GGA-PBEsol predicts that Li<sub>2</sub>Al<sub>2</sub>SeTe<sub>3</sub> in C2, monoclinic (remark: doubtful) has a m<sub>h</sub>* (harmonic average over directions) of 0.450 mₑ. r²SCAN predicts that beta-tridymite SiO2 in P63/mmc (+2.25% shear strain between [11-20] and [0001]) (remark: doubtful) has a m<sub>h</sub>* (harmonic average over directions) of 1.472 mₑ. DFT-LDA predicts that SnPbMg<sub>2</sub>Se<sub>2</sub>Te<sub>2</sub> in P3m1, trigonal (-2% equibiaxial strain in (0001)) has a m<sub>h</sub>* (harmonic average over directions) of 0.486 mₑ. GGA-PBEsol gives HfTiO4 in P4/nmm (on the lattice of HfZrO4) (remark: doubtful) a m<sub>h</sub>* (harmonic average over directions) of 0.657 mₑ. MVS gives Fr<sub>2</sub>AsOF<sub>5</sub> in I4mm, tetragonal (uniaxial strain ε = -0.8% along [110]) (remark: doubtful) a m<sub>h</sub>* (harmonic average over directions) of 3.375 mₑ. mTASK predicts that MoS3 in P63 has a m<sub>h</sub>* (harmonic average over directions) of 3.250 mₑ. r²SCAN predicts that CuAu-ordered CuGaS<sub>2</sub> in P-4m2, tetragonal has a m<sub>h</sub>* (harmonic average over directions) of 0.431 mₑ. Experiment gives CuGaS2 (I-42d) a hole mass of 0.69 m_e (single crystal, Hall-effect analysis). AM05 predicts that Li<sub>2</sub>InGaSe<sub>2</sub>Te<sub>2</sub> in P1, triclinic (remark: doubtful) has a m<sub>h</sub>* (harmonic average over directions) of 0.743 mₑ. GGA-PBEsol gives Cs2Sb2TeSe3 in P1 (remark: doubtful) a m<sub>h</sub>* (harmonic average over directions) of 1.985 mₑ. PBEsol+D3(BJ) predicts that CO2 in P42/mnm (at 2 GPa) (remark: doubtful) has a m<sub>h</sub>* (harmonic average over directions) of 2.461 mₑ. MS2 predicts that H<sub>8</sub>N<sub>2</sub>ClF in F-43m, cubic (under 7.5 GPa pressure) has a m<sub>h</sub>* (harmonic average over directions) of 1.534 mₑ. GGA-PBEsol predicts that SiSn in I-4, tetragonal (-1.6% equibiaxial strain in (001)) (remark: doubtful: the gap is so narrow that the bands may be inverted) has a m<sub>h</sub>* (harmonic average over directions) of 0.107 mₑ.